First-principles data

* RhAg8 intermetallic (space group I4/mmm), (0 0 1)-oriented surface, 6.1-Å-thick slab: GGA-PBEsol (remark: doubtful) work function 4.57 eV
* ordered BaSe0.6S0.2Te0.2 (space group Cm): r2SCAN meta-GGA volume 37.4 Å³/atom
* scheelite-type USiO4: GGA-PBEsol volume 11.2 Å³/atom [measured: USiO4 (I41/amd): volume = 12.77 Å³/atom (diffraction)]
* In4GaAlN6 (indium gallium aluminum nitride) (space group R3), Pb atom occupying an In lattice site (Pb_In) (site 2 of 2), 1 of 8 replaced: GGA-PBEsol (remark: doubtful: the moment doesn't fit the electron count, so bands are partly filled on this k-mesh) net spin moment of the cell 0.875 μB, largest spin moment on one atom 0.168 μB